compound	symmetry	case	theory	remark	net moment [μB/atom]	experiment
Ti4NbCo5	P4/mmm	at 16 GPa	rMS-RPBEl	doubtful	0.33	-
RaCr2Bi2	I4/mmm	+2% biaxial strain in the (110) plane	GGA-PBEsol	-	0.00	-
rock-salt CrC	-	-	DFT-LDA	-	0.04	-
CrNiSi	Pnma, #62	↑↑↓↓	DFT-LDA	-	0.00	-
Cu4As6N12O	I-43m, #217	pressure: 3 GPa	r²SCAN	-	0.17	-
MoFe2B4	Immm, #71	+2% isotropic strain within the (001) plane	r²SCAN	-	0.39	-
Ni5Si	Cmmm, #65	FM state	r²SCAN	-	0.29	-
H4FeNBr3	P63, #173	-	r²SCAN	-	0.44	-
CuSnO2	C2/m, #12	-4.5% biaxial strain in (010), no Poisson relaxation	rVV10	-	0.00	-
CuAs2O6	P-1, #2	using the CuV2O6 cell parameters	r²SCAN	-	0.11	-
MnCr2SnO6	R3, #146	-	HSE	-	0.10	-
NiIn2AlO6	R3, #146	-	PBEsol+SOC	-	0.10	-
LiMgPdSn-type MnFeCoGa	-	-0.75% isotropic strain within the (001) plane	OFR2	-	1.35	unstrained MnFeCoGa (F-43m): saturation moment per atom 0.8025 μB (5 K, SQUID magnetometry)
Nb2IrCo	R-3m	-	OFR2	-	0.00	-
La2FeIr4Ga3	P-4m2, #115	-	optB86b-vdW	not the ground state	0.33	-
Ba2VO3	C2/m	on the lattice of Sr2VO3	HISS	-	0.00	-